Computed values

Formula, Symmetry, System, Theory, Remark, Result, experimental value
rock-salt NiO, -, "+1.6% biaxial strain parallel to (001), zero out-of-plane strain", SevenNet-0 (machine-learned potential), not the ground state; without LO-TO splitting, highest phonon wavenumber at q = 0 (without LO–TO splitting) 260 cm^-1, "NiO (Fm-3m): highest zone-centre phonon = 399 cm⁻¹ (at room temperature, by infrared reflectivity, on a single crystal)"
rhombohedral VHfTaS₆, R-3, "R-3 ordered phase, 100% dissimilar pairs", HSE06+D3(BJ), -, maximum site-projected spin moment 1.801 μ_B, -
trigonal Nb₃S₄Se₂, P3m1, fixed Re₃S₄Se₂ cell, rev-vdW-DF2, -, computed bandgap energy 0.00 eV, -
trigonal Ba₂SrAl₂SnSe₉, P-3m1, -, MACE-MPA-0 (machine-learned potential), -, formation enthalpy -0.97 eV atom⁻¹, -
TiAsTe4, P2/m, -, DFT-r2SCAN, -, computed bandgap energy 0.00 eV, -
Y2Cu2Ge, Cmmm, -, SevenNet-0 (machine-learned potential), without LO-TO splitting, highest phonon wavenumber at q = 0 (without LO–TO splitting) 195 cm^-1, -
orthorhombic SrRu₂Ga₅, Immm, shear strain of +4.5% between the [010] and [100] directions, DFT-r2SCAN, -, electronic density of states near the Fermi level (within about 0.2 eV) 0.506 states/eV per atom; strain energy per atom 5.088 meV per atom; shearing stress (τ) 1.948 GPa, -
trigonal CsCdBiBr₆, P312, -, DD-RSH-CAM, -, computed direct band gap 5.693 eV, -
KNaSrCaCl6, R3, -, DFT-PBEsol, -, cell volume per atom 28.9 Å³ per atom, -
hexagonal YSi₂, P6/mmm, shear strain of +3.38% between the [1-100] and [11-20] directions, DFT-r2SCAN, -, mean nearest-neighbor separation 2.580 Å; distance from yttrium to the closest atom in its first coordination shell 3.048 Å; largest Y–ligand distance in the first coordination shell 3.122 Å, -
Sn2CdO2I2, C2/m, -, rVV10, doubtful, CBM effective mass 0.39 m_0, -
Sr2Ni2SnSi3, Cm, -0.75% uniaxial strain along [100], DFT-HSE06, -, computed bandgap energy 0.00 eV, -
ScSbSeTe₂, -, isolated sheet, DFT-PBEsol, doubtful, electron affinity χ 4.57 eV, -
tetragonal Co₃NiCu₂, P4mm, (001) plane strained biaxially by -0.5%, SCAN+rVV10, -, electronic density of states near the Fermi level (within about 0.2 eV) 0.621 states/eV per atom; spin polarisation in the vicinity of the Fermi level -54.42 %; maximum site-projected spin moment 1.887 μ_B, -
cubic Pt₇Pb, Fm-3m, (110) plane strained biaxially by -1%, DFT-r2SCAN, "doubtful: the average over energy may be far from the value at the Fermi level itself, and can even change the other way", electronic density of states near the Fermi level (within about 0.2 eV) 1.091 states/eV per atom, -
tetragonal InAlPSb, P-4m2, -, WC, -, formation enthalpy -0.19 eV atom⁻¹, -